Calculated properties

formula  symmetry  theory  shear modulus [GPa]  Young's modulus E [GPa]  expt.
TlCd2O2(BO3)  Pbam  r2SCAN  37  102  -
Cs2HfO3  Cmcm, #63  r2SCAN+rVV10  23  60  -
Li4Sr4Sb3As  Pmc2_1, #26  r2SCAN  27  66  -
Eu3Al2Si3O12  Ia-3d  r2SCAN  90  228  -
Tc2CoRu  Cmcm, #63  r2SCAN  185  466  -
CsSmS2  P6_3/mmc, #194  r2SCAN+rVV10  27  67  -
BiPtSe  P2_13, #198  PBEsol  36  96  -
CsCl-type tin(II) telluride  -  r2SCAN+rVV10  7  19  SnTe (Fm-3m): shear modulus = 20.8 GPa (isotropic average of measured elastic constants), Young's modulus = 51.2 GPa (ultrasonic pulse echo)
RbCuZrS3  P2_1/m, #11  r2SCAN  24  61  -
BaSr4Zn2TiN6  P4/nmm, #129  r2SCAN  38  98  -
Ti5SiSb3  Pnma, #62  r2SCAN  56  143  -
MoAlGe  Fdd2, #43  r2SCAN  108  269  -